1. ordered LiI0.75Cl0.25 [Pm-3m, no. 221]: PET-OMAD-S (machine-learned potential) bulk modulus K 25 GPa
2. Cd4SO3 [P-43m, no. 215]: SevenNet-l3i5 (machine-learned potential) bulk modulus K 78 GPa
3. antimony telluride [Pnma, no. 62]: PET-OMat-S+D3(BJ) (machine-learned potential) bulk modulus K 28 GPa [lab value: Sb2Te3 (R-3m): bulk modulus 40 GPa (equation of state with B' = 4.0)]
4. ordered Si0.375Ge0.625 [P-43m, no. 215]: Tersoff (force field) bulk modulus K 84 GPa
5. WMoSi4 [P21/m]: PET-OMAD-S (machine-learned potential) bulk modulus K 209 GPa
6. magnesium metasilicate [C2/m, no. 12]: MACE-MPA-0 (machine-learned potential) bulk modulus K 124 GPa [lab value: MgSiO3 (perovskite, Pnma): bulk modulus 264 GPa (single crystal, Brillouin scattering)]
7. InAlGaScO6 [R3, no. 146]: SevenNet-0 (machine-learned potential) bulk modulus K 132 GPa
8. ordered Cd0.75Zn0.25Se [Pmm2, no. 25]: Stillinger-Weber (force field) bulk modulus K 57 GPa
9. LiAgS [F-43m, no. 216]: PET-OMAD-S (machine-learned potential) bulk modulus K 55 GPa
10. CaFe2PAs [I4mm]: MACE-MPA-0 (machine-learned potential) bulk modulus K 98 GPa
11. SnSi5Ge6 [P-4m2, no. 115]: GFN1-xTB (tight binding) bulk modulus K 74 GPa
12. sulfur [P3221, no. 154]: PET-OMat-S+D3(BJ) (machine-learned potential) bulk modulus K 15 GPa [lab value: S (amorphous, glassy): bulk modulus 7.9 GPa (273 K)]
13. PdPtFe2 [Pmmm, no. 47]: SevenNet-l3i5 (machine-learned potential) bulk modulus K 157 GPa
14. ZnSnO3 [C2/m]: rigid-ion Morse (force field) bulk modulus K 150 GPa
15. ZnKCs5Se4 [Cc, no. 9]: PET-OMat-S (machine-learned potential) bulk modulus K 15 GPa
16. Ti2WZrC4 [R-3m, no. 166]: PET-OMat-S (machine-learned potential) bulk modulus K 261 GPa
17. TiZrHfGeO8 [I-4, no. 82]: SevenNet-l3i5 (machine-learned potential) bulk modulus K 205 GPa
18. Cu2AgCo [Pmm2, no. 25]: DFT (PBEsol) bulk modulus K 157 GPa
19. Ge7Si5 [P3m1, no. 156]: DFT (PBEsol) bulk modulus K 80 GPa
20. Fe2Co2PdPtMnNi [R3m]: MACE-MPA-0 (machine-learned potential) bulk modulus K 154 GPa
21. ordered Hf0.25Zr0.75N [Imm2, no. 44]: PET-OMat-S (machine-learned potential) bulk modulus K 236 GPa
22. Cr3AlZn2S8 [R-3m, no. 166]: PET-OMat-S (machine-learned potential) bulk modulus K 86 GPa
23. ordered AlSb0.75As0.25 [P-43m, no. 215]: MACE-MPA-0 (machine-learned potential) bulk modulus K 56 GPa
24. YLaGeI2 [R3m, no. 160]: PET-OMAD-S+D3(BJ) (machine-learned potential) bulk modulus K 30 GPa
25. SnPb4S2Te3 [R-3m, no. 166]: DFT (PBEsol) bulk modulus K 51 GPa
26. InSn3 [I4/mmm]: DFT (PBE) bulk modulus K 44 GPa
27. PdNiGe2 [P21/m]: PET-OMat-S (machine-learned potential) bulk modulus K 124 GPa
28. In3Al3Y2N8 [R-3m, no. 166]: PET-OMAD-S+D3(BJ) (machine-learned potential) bulk modulus K 199 GPa
29. purple plague (AuAl2) [Fm-3m, no. 225]: DFT (PBE) bulk modulus K 105 GPa
30. ScHf2Zr2AlN2 [P3m1]: SevenNet-l3i5 (machine-learned potential) bulk modulus K 130 GPa
31. InTi3O6 [R3, no. 146]: MACE-MPA-0 (machine-learned potential) bulk modulus K 163 GPa
32. HgPb3SeTe3 [Amm2, no. 38]: MACE-MPA-0 (machine-learned potential) bulk modulus K 22 GPa